DFT results

tetragonal cesium indium chloride (Cs2InCl5) in P4/mmm, #123 by LDA (remark: doubtful: the pseudopotential, basis or grid may have caused an error) -> electron effective mass m* 1.02 m₀
triclinic C3H5NS2 in P-1, #2, under an applied pressure of 6 GPa by HSE06+D3 -> volume 8.9 Å3/atom [measured: C3H5NS2 (P-1) at ambient pressure: volume = 11.34 Å³/atom (120 K, diffraction)]